Simulation summary

compound & space group & system & functional & cell volume per atom [Å³/atom] & expt. \\
\hline
Mg2CdHg4S7 & R3m & +1% biaxial strain in the (0001) plane & DFT (r2SCAN) & 25 & - \\
boron nitride & Fmm2, orthorhombic & biaxial ε$_∥$ = +2%, (010) plane & rev-vdW-DF2 & 9 & unstrained BN (F-43m): volume = 5.91 Å³/atom (diffraction) \\
trimanganese silicide & Pm$\bar{3}$n, cubic & - & DFT-PBEsol & 11 & Mn3Si (Fm-3m): volume = 11.71 Å³/atom (diffraction) \\
TaNb$_2$Sb$_3$ & Imm2, orthorhombic & at 1.5 gigapascals & MACE-MPA-0 (machine-learned potential) & 21 & - \\